Relaxed structures from a DFT study of In on Ca's site in CaF2 (Fm-3m)

They can include metastable forms and reference structures, such as a clean host or a free molecule. Learned potentials proposed many of the starting structures, and made any amorphous part.

A periodic cell (Ca19F40In, charge -3), relaxed in r2SCAN with forces of up to 0.12 eV/Å left:
60
Lattice="-2.7192 5.4383 8.1575 8.1575 5.4383 2.7192 -8.1575 5.4383 -2.7192" pbc="T T T"
F -6.595 7.014 -1.025
Ca -2.715 2.734 0.004
Ca -5.413 5.455 0.028
Ca -2.682 8.255 0.08
In -0.047 10.852 0.076
F -1.33 6.732 1.217
F -4.08 4.077 1.332
F -1.365 4.138 1.338
F -4.115 6.799 1.312
F -4.24 9.641 1.284
F 1.312 4.132 1.415
F 4.002 4.11 1.363
F 1.303 6.821 1.361
F 3.986 6.807 1.378
F -6.771 6.831 1.516
F 1.598 9.367 1.557
F -2.424 8.515 2.4
Ca -2.722 5.492 2.649
Ca 2.637 5.496 2.703
Ca -5.34 8.211 2.732
Ca -0.125 8.217 2.713
Ca -2.657 10.792 2.683
Ca -0.002 2.76 2.787
F -9.333 9.286 3.893
F -1.407 4.083 4.023
F -1.354 6.659 3.957
F -4.081 6.767 4.036
F -3.986 12.23 4.02
F 1.309 4.119 4.144
F 1.338 6.831 4.064
F 4.024 6.823 4.054
F -6.719 9.52 4.11
F 1.387 9.566 4.144
F -1.291 12.232 4.15
F -4.064 9.549 4.154
F -1.285 9.63 4.231
F 6.621 7.049 4.291
Ca -2.639 8.118 5.418
Ca 2.693 8.135 5.437
Ca -2.699 13.582 5.391
Ca -0.024 5.49 5.498
Ca -5.35 10.881 5.48
Ca 0.041 10.88 5.525
F -0.541 7.589 6.031
F -4.341 6.986 6.595
F 4.077 9.53 6.681
F -6.7 9.548 6.798
F -4.003 9.531 6.816
F 1.399 9.506 6.842
F -4.007 12.222 6.759
F -1.323 12.224 6.835
F -6.698 12.253 6.815
F 1.558 6.73 6.868
F -1.334 9.65 6.94
F 1.4 12.268 6.851
Ca 2.705 10.869 8.149
Ca -0.028 8.107 8.159
Ca -2.702 10.894 8.157
Ca 0.021 13.617 8.168
F 3.917 9.349 9.257

A periodic cell (Ca19F40In, charge -2, atomic moments summing to 0.4 μB), relaxed in r2SCAN with forces of up to 0.15 eV/Å left:
60
Lattice="-2.7192 5.4383 8.1575 8.1575 5.4383 2.7192 -8.1575 5.4383 -2.7192" pbc="T T T"
F -6.611 6.929 -1.171
Ca -2.709 2.698 -0.032
Ca -5.374 5.482 0.039
Ca -2.667 8.17 -0.028
F -4.063 4.078 1.319
F -1.366 4.097 1.297
F -1.388 6.74 1.333
F -4.06 6.842 1.338
F 1.312 4.095 1.351
F 3.99 4.091 1.372
F 1.343 6.738 1.375
F -6.793 6.803 1.424
F 4.001 6.797 1.355
F -4.175 9.554 1.355
F -1.667 9.381 1.638
F 1.662 9.373 1.662
Ca -0.023 2.698 2.695
Ca -2.716 5.434 2.676
Ca 2.687 5.435 2.702
Ca -5.438 8.181 2.708
Ca -0.013 8.174 2.652
Ca -2.775 10.921 2.776
F -9.212 9.377 3.769
F -1.384 4.093 3.97
F 1.332 4.074 4.047
F -4.083 6.797 3.986
F -1.367 6.799 3.987
F 1.351 6.842 4.046
F 4.001 6.801 4.068
F -4.052 9.513 4.08
F -6.703 9.555 4.056
F -1.351 12.237 4.144
F -4.073 12.28 4.085
F -1.335 9.532 4.156
F 1.37 9.554 4.168
F 6.595 6.926 4.253
Ca 0.053 5.478 5.357
Ca -2.701 8.141 5.431
Ca 2.721 8.179 5.423
Ca -5.404 10.871 5.427
Ca -0.004 10.875 5.455
Ca -2.704 13.61 5.473
F -4.267 6.934 6.582
F -1.156 6.931 6.594
F 4.069 9.55 6.691
F 1.437 6.802 6.781
F -6.701 9.53 6.762
F -4.028 9.536 6.78
F -1.351 9.533 6.833
F 1.343 9.513 6.814
F -6.719 12.233 6.776
F -4.063 12.183 6.756
F -1.332 12.178 6.8
F 1.339 12.281 6.793
Ca -2.72 10.902 8.143
Ca 2.653 10.922 8.091
In -2.711 15.898 8.145
Ca -0.01 8.135 8.168
Ca -0.054 13.611 8.161
F 3.791 9.387 9.204

A periodic cell (Ca19F40In, charge -2, atomic moments summing to 0.4 μB), relaxed in r2SCAN with forces of up to 0.16 eV/Å left:
60
Lattice="-2.7192 5.4383 8.1575 8.1575 5.4383 2.7192 -8.1575 5.4383 -2.7192" pbc="T T T"
F -6.539 6.921 -1.088
In 0 0.005 0.001
Ca -2.686 2.691 -0.016
Ca 0.001 5.439 0.001
Ca -2.687 8.188 -0.013
Ca -5.352 5.44 0.073
F -4.052 4.05 1.348
F -1.373 4.107 1.327
F -4.053 6.827 1.347
F -1.372 6.766 1.323
F 1.325 4.109 1.374
F 3.989 4.086 1.372
F 1.325 6.77 1.374
F 3.987 6.791 1.372
F -4.173 9.539 1.364
F -6.793 6.78 1.454
F -1.633 9.389 1.624
F 1.621 9.393 1.63
Ca -0.013 2.691 2.687
Ca -2.708 5.442 2.683
Ca 2.684 5.439 2.709
Ca -5.435 8.158 2.719
Ca -0.016 8.188 2.689
Ca -2.79 10.874 2.805
F -9.251 9.4 3.826
F -1.371 4.085 3.988
F -4.083 6.779 3.987
F -1.37 6.791 3.986
F 1.347 4.05 4.054
F 1.349 6.827 4.053
F 3.99 6.782 4.085
F -6.707 9.536 4.073
F -4.066 9.49 4.106
F -4.064 12.266 4.104
F -1.346 9.526 4.174
F 1.366 9.537 4.171
F -1.346 12.231 4.17
F 6.533 6.916 4.334
Ca 0.073 5.44 5.353
Ca 2.718 8.158 5.439
Ca -5.401 10.876 5.449
Ca -2.702 8.129 5.471
Ca -0.009 10.876 5.476
Ca -2.703 13.626 5.471
F -4.338 6.923 6.528
F -1.083 6.926 6.534
F 4.076 9.536 6.705
F 1.456 6.778 6.794
F -6.705 9.525 6.787
F -4.042 9.548 6.785
F 1.336 9.489 6.812
F -1.345 9.55 6.835
F -6.706 12.23 6.786
F -4.042 12.208 6.785
F -1.345 12.21 6.833
F 1.335 12.266 6.811
Ca 2.635 10.877 8.086
Ca -0.032 8.129 8.173
Ca -0.03 13.626 8.174
F 3.822 9.395 9.247
